Simulation summary

LDA predicts that ordered Nb0.5Ta0.5Ge [P4/mmm] has a bulk modulus of 166 GPa.

PET-MAD-S 1.6 (machine-learned potential) gives ordered Si0.5Ge0.5 [P-3m1] a bulk modulus of 77 GPa.

PET-OMat-S (machine-learned potential) gives Li3Mg5 [P3m1] a bulk modulus of 25 GPa.

PET-MAD-S 1.6 (machine-learned potential) gives ordered MoGe0.75Sn0.25 [R3m] a bulk modulus of 127 GPa.

PBEsol gives Ti2CrPt [Fm-3m] a bulk modulus of 206 GPa.

MEAM (force field) predicts that Fe3Co5 [Pmm2] has a bulk modulus of 217 GPa.

SevenNet-l3i5 (machine-learned potential) predicts that TlPbBr3 [Pm-3m] (using the KPbBr3 cell parameters) has a bulk modulus of 18 GPa.

PET-OMAD-S (machine-learned potential) predicts that Au3Mg [Pm-3m] has a bulk modulus of 129 GPa.

PET-MAD-S 1.6 (machine-learned potential) gives NbSiC2 [P3m1] a bulk modulus of 198 GPa.

PBEsol predicts that rock-salt TiN has a bulk modulus of 301 GPa. Experimentally, it has a bulk modulus of 318 GPa (rock-salt).

optB88-vdW predicts that GeHfN2 [R-3m] has a bulk modulus of 160 GPa.

MACE-MPA-0 (machine-learned potential) predicts that RuCoNi2Si8 [R-3m] has a bulk modulus of 168 GPa.

SevenNet-0 (machine-learned potential) gives ordered SrHf0.5Zr0.5O3 [P4mm] a bulk modulus of 148 GPa.

MACE-MPA-0 (machine-learned potential) gives TiTaNbIr9 [P4mm] a bulk modulus of 356 GPa.

PBEsol gives ordered Ga0.5Al0.5Sb0.25As0.75 [Amm2] a bulk modulus of 65 GPa.

GFN1-xTB (tight binding) predicts that rock-salt VN [Fm-3m] has a bulk modulus of 163 GPa. As measured, VN (Fm-3m) has a bulk modulus of 267.7 GPa (film, from elastic constants measured by line-focus acoustic microscopy).

GFN1-xTB (tight binding) predicts that In3PAs2 [P3m1] has a bulk modulus of 57 GPa.

PBE gives B2 MgY [Pm-3m] a bulk modulus of 42 GPa. Experiment gives MgY (Pm-3m) a bulk modulus of 42 GPa (Voigt average from measured stiffnesses).

PET-OMat-S (machine-learned potential) gives ScHf2Zr [Pmm2] a bulk modulus of 88 GPa.

PBEsol gives cubic SrRuO3 [Pm-3m] a bulk modulus of 173 GPa. When SrRuO3 (orthorhombic perovskite, Pnma) is measured, the bulk modulus is 192 GPa (powder, 300 K, high-pressure XRD equation of state).

PET-OMat-S (machine-learned potential) gives hcp Pt [P63/mmc] a bulk modulus of 247 GPa. As measured, Pt (Fm-3m) has a bulk modulus of 278.3 GPa (300 K).

PET-OMat-S (machine-learned potential) predicts that WNbSi2 [Immm] (using the TiNbSi2 cell parameters) has a bulk modulus of 176 GPa.

PBE gives Rb2HfCl6 [Fm-3m] (using the Cs2HfCl6 cell parameters) a bulk modulus of 6 GPa.

PBE gives ordered Mg0.5Cd0.5Te [R3m] a bulk modulus of 35 GPa.

r²SCAN predicts that La2Si3N4O3 [P-421m] has a bulk modulus of 163 GPa.

PET-OMat-S (machine-learned potential) predicts that ZrTa3C4 [Pmm2] has a bulk modulus of 247 GPa.

PBE+D3(BJ) gives ordered In0.5Ga0.5S0.5Se0.5 [P-6m2] a bulk modulus of 31 GPa.

PET-OMat-S (machine-learned potential) predicts that ordered Si0.5Sn0.5 [R-3m] has a bulk modulus of 48 GPa.

PBE gives Ga4P2AsSb [Pm] a bulk modulus of 61 GPa.

r²SCAN predicts that zinc-blende InSb [F-43m] has a bulk modulus of 44 GPa. Measurements on it find a bulk modulus of 47 GPa (zincblende).

CHGNet 0.3.0 (machine-learned potential) predicts that β-NiAl has a bulk modulus of 159 GPa. When it is measured, the bulk modulus is 158 GPa.

r²SCAN predicts that TiZn2 [Fd-3m] has a bulk modulus of 119 GPa.